First-principles data

According to r²SCAN, tetragonal Hf5MoFe4 (110) in P4/mmm (d_slab = 4.4 Å) has a mean distance to the nearest neighbour of 2.498 Å, a distance between the film's outermost nuclei of 2.390 Å and a shortest distance between two atoms of 2.483 Å.

According to HISS, N substituting for O in Sr2CoO2Br2 in I4/mmm (1 in 10) has a net spin moment of the cell of 14 μB and a largest spin moment on one atom of 2.642 μB.

According to PET-MAD-S 1.6 (machine-learned potential), tetragonal CaScPt2Al in I-4m2 has a bulk modulus of 93 GPa.

According to HSE, Re substituting for Mo in TiWMo2Co12 in P-6m2 (1 in 6) has a density of states within about 0.4 eV of the Fermi level of 0.479 states/eV per atom.

According to r²SCAN, rhombohedral BaZn2Al (11-20) in R3m (d_slab = 8.7 Å) has a work function of 2.77 eV.

At the SOGGA11 level, cubic RhCoZnGa in F-43m shows a density of states within about 0.4 eV of the Fermi level of 0.743 states/eV per atom.

At the rMS-RPBEl level, monoclinic Ca2Pd2Ge (100) in C2/c (d_slab = 9.4 Å) shows a work function of 2.77 eV.

At the HISS level, In replacing Sn in a sheet of SnAt2 (site fraction 1/12) shows a theoretical gap between filled and empty levels of 0.794 eV, a net spin moment of the cell of 1 μB and a largest spin moment on one atom of 0.354 μB.

At the r²SCAN level, the neutral O self-interstitial in tetragonal Ba2FeTaO6 in P4/mmm (relative to the pure elements, supercell of 30 atoms) (remark: not the ground state) shows a defect formation energy of 1.75 eV.

According to GGA-PBEsol, a neutral Pd monovacancy in orthorhombic Sc5Pd2As in Fmmm (simulation box of 32 atoms) has a density of states within about 0.4 eV of the Fermi level of 1.035 states/eV per atom.

At the MACE-MPA-0 (machine-learned potential) level, TiB in Pnma shows a volume of 10.5 Å³/atom. In the lab, it shows a volume of 10.67 Å³/atom (diffraction).

According to GGA-PBEsol, cubic TiNiZnIn (110) in F-43m (d_slab = 6.6 Å) has a surface energy of 1.33 J/m2.